Computed values

Compound	Space group	experiment	Method	Remark	Result
LaMoSbO6	P21/m	-	a learned potential, on slabs that it relaxed and DFT didn't	-	area-weighted surface energy of the Wulff shape (MLIP-relaxed slabs, no DFT relaxation) 0.40 J/m²; surface area share of the dominant form in the equilibrium morphology (slabs relaxed by ML potential, not DFT) 50 %; flatness of the Wulff construction from slabs optimized with a machine-learned interatomic potential and not with DFT 2.27; elongation of the equilibrium crystal shape from slabs relaxed with a machine-learned potential rather than DFT 1.03; Wulff shape sphericity (MLIP-relaxed slabs, no DFT relaxation) 0.78
MnFe5Al2	P-4m2	-	DFT (r2SCAN)	-	largest atomic magnetic moment 2.97 μB; spontaneous magnetization 1.75 T; absolute DOS spin polarization at EF 42 %; min(E_non-FM) − EFM 93 meV per magnetic atom
Pr7O8Te2	R-3m	-	r2SCAN+D4	4f moments left out; the magnetic order is undecided	net magnetic moment μ 0.01 μ_B/atom
RuTeS	Pbca	-	DFT (r2SCAN)	-	mean atomic volume 18.9 Å³ per atom
MgZn2O3(10-10)	P31m	-	the study of adsorption in HSE06 (starting from r2SCAN's structures)	at this coverage	adsorption energy E_ads of H at the HSE06 level 0.67 eV
CuSc4Nb5O20	P2/c	-	DFT (r2SCAN)	-	formation enthalpy -3.06 eV atom⁻¹
Mg4ZnO5	C2/c	-	r2SCAN+rVV10	-	crystallographic density Dx 4.33 g/cm^3; decomposition energy ΔEd (compound minus competing phases) 13 meV per atom; cohesive energy per atom 5.06 eV atom⁻¹
rosiaite-type PbSb2O6	-	-	HSE06 with spin-orbit coupling where it matters, over all directions	-	CBM effective mass 0.41 m0
TlIn3O3(OH)5F	Pmn21	-	HSE06+D3	-	computed bandgap 2.32 eV
Ba3Y4O9	R32	Ba3Y4O9 (R3): band gap = 5.59 eV (powder, diffuse reflectance)	hybrid DFT (HSE06)	-	computed bandgap 4.79 eV
Ag3SbSe2S2	C2	-	r2SCAN+rVV10	-	G 12 GPa; Young's modulus E 33 GPa
Sr8HfIr4Ta3O24	P-1	-	DFT (r2SCAN)	-	crystallographic density Dx 8.42 g/cm^3; decomposition energy ΔEd (compound minus competing phases) 12 meV per atom; cohesive energy per atom 6.22 eV atom⁻¹; D(EF) 0.19 per eV per atom